Simulation summary

HSE06 hybrid DFT predicts that Cd6S2Se3Te [Cm] has a lattice constant a of 16.01 Å, a lattice constant b of 4.335 Å, a lattice constant c of 10.32 Å, a density of 5.306 g/cm³, a mean distance to the nearest neighbour of 2.612 Å and a β of the conventional cell of 105.4 °.
rMS-RPBEl gives MoMnF5 [C2/c, monoclinic] a largest spin moment on one atom of 4.605 μB.
DFT-LDA predicts that L12 TiPd3 (-1.2% equibiaxial strain in (111)) has a volume of 13.8 Å³/atom. Measurements on unstrained TiPd3 (Pm-3m) find a volume of 13.94 Å³/atom (diffraction).
r2SCAN meta-GGA predicts that cobalt digermanide [C2/m, monoclinic] has an elastic Debye temperature of 396.6 K.
r2SCAN meta-GGA predicts that ordered Ta0.5Nb0.5Pd3 [P2_1/m, monoclinic] has a lattice constant a of 4.867 Å, a lattice constant b of 4.571 Å, a lattice constant c of 11.01 Å, a density of 12.37 g/cm³, a mean distance to the nearest neighbour of 2.748 Å and a β of the conventional cell of 90.00 °.
revTPSS gives BaYCu2Ge2 [P-3m1, trigonal] a formation energy of -0.58 eV/atom.
HSE06 hybrid DFT predicts that RbKNaSb [P-3m1, trigonal] has a lattice constant a of 5.674 Å, a lattice constant c of 11.40 Å, a density of 2.813 g/cm³, a mean distance to the nearest neighbour of 3.492 Å and a shortest distance from Na to another atom of 3.276 Å.
r2SCAN meta-GGA predicts that CoAu5Al2Bi2 [P3m1, trigonal] (in the CoAu5In2Bi2 lattice) (remark: doubtful) has a density of states within about 0.2 eV of the Fermi level of 0.429 states/eV per atom.
HSE06 hybrid DFT gives LaIrPd [Imma, orthorhombic] a formation energy of -0.80 eV/atom.
r2SCAN meta-GGA gives ordered Cd0.5Hg0.5S0.5Se0.5 [P3m1, trigonal] a lattice constant a of 4.269 Å, a lattice constant c of 6.976 Å, a density of 6.396 g/cm³, a mean distance to the nearest neighbour of 2.593 Å, a shortest distance from S to its first shell of neighbours of 2.571 Å and a longest distance from S to its first shell of neighbours of 2.575 Å.
DFT (PBEsol) gives Nb3W2Mo4 [P-3m1, trigonal] a bulk modulus of 259 GPa.
r2SCAN meta-GGA predicts that MoNi4 [I4/m, tetragonal] has a density of states within about 0.2 eV of the Fermi level of 0.983 states/eV per atom, a shear modulus (Hill average) of 98.27 GPa, a Young's modulus (Hill average) of 260.5 GPa, an elastic constant C11 of 350.1 GPa, an elastic constant C12 of 184.8 GPa and an elastic constant C13 of 210.1 GPa. Experimentally, Ni0.8Mo0.2 (alloy, Fm-3m) has a Young's modulus of 189 GPa (film, electrodeposited, 29 wt% Mo, about 6 nm grains, nanoindentation).
HSE06 hybrid DFT gives Ca2Ti2O5 [P4/mmm] a volume of 12.0 Å³/atom.
DFT (PBEsol) gives Ti3NbMo4 [P4/mmm, tetragonal] a volume of 15.5 Å³/atom.
r2SCAN meta-GGA predicts that MgHg2S3 [Cc, monoclinic] has an electron effective mass of 0.14 m_e.
DFT (PBEsol) gives BaMn2PAs [I4mm, tetragonal] a density of states within about 0.2 eV of the Fermi level of 0.638 states/eV per atom, a spin polarisation near the Fermi level of -28.04 %, a largest spin moment on one atom of 1.604 μB, a magnetocrystalline anisotropy (positive for an easy axis) of 0.123 meV/atom, a magnetocrystalline anisotropy per volume (positive for an easy axis) of 1.059 MJ/m³ and an orbital moment of the most magnetic element of 0.030 μB.
DFT (PBEsol) gives Pb2HgTe2Cl2 [C2/m, monoclinic] a formation energy of -0.52 eV/atom.
r2SCAN meta-GGA gives Zn4O3S [I-42m, tetragonal] (uniaxially strained by +1.6% along [110]) a volume of 13.5 Å³/atom.
r2SCAN meta-GGA predicts that Ta5CuAl4 [P4/mmm, tetragonal] has a formation energy of -0.20 eV/atom.
AM05 predicts that LiLaSe2 [R-3m, rhombohedral] has a computed band gap of 1.66 eV.
vdW-DF-C09 gives ordered Cd0.5Zn0.5S0.25Se0.75 [P3m1, trigonal] a formation energy of -0.60 eV/atom.
r2SCAN meta-GGA predicts that H6NiO3F3 [R3m, rhombohedral] has a magnetic moment of 0.08 μB/atom.
DFT (PBEsol) predicts that FeAu8 [I4/mmm] has a volume of 16.5 Å³/atom.
PBEsol+DMFT predicts that RhNi3Cu4 [I4/mmm, tetragonal] (pressure: 20 GPa) has a computed band gap of 0.00 eV.
EAM (force field) predicts that Ag8Zr [I4/mmm] has a bulk modulus of 93 GPa.
HSE06+D3(BJ) predicts that C5H6O2 [P21/c] (at 4.5 GPa) has a computed band gap of 3.79 eV.
MS-PBEl predicts that CoPd5 [R32, rhombohedral] (pressure: 6 GPa) has a computed band gap of 0.00 eV.
PBEsol+DMFT gives VCd3 [Pm-3m] (-1% uniaxial strain along [110]) (remark: not the ground state) a largest lasting moment of a d shell in the paramagnet of 3.854 μB and a largest instantaneous moment of a d shell of 4.000 μB.
SevenNet-l3i5 (machine-learned potential) gives V3Mo5 [Im-3m] a lowest optical phonon at the zone centre (negative if imaginary) of 106.0 cm⁻¹.
r2SCAN meta-GGA predicts that TiPt2Al [Fm-3m, cubic] has a formation energy of -1.00 eV/atom.
DFT (PBEsol) gives Au7Cu2In2 [Immm, orthorhombic] a density of states within about 0.4 eV of the Fermi level of 0.308 states/eV per atom.
r2SCAN meta-GGA predicts that Nb3VAs4Te4 [C2] (at 4 GPa) has a longest distance from V to its first shell of neighbours of 3.074 Å and a change in volume of -4.370 %.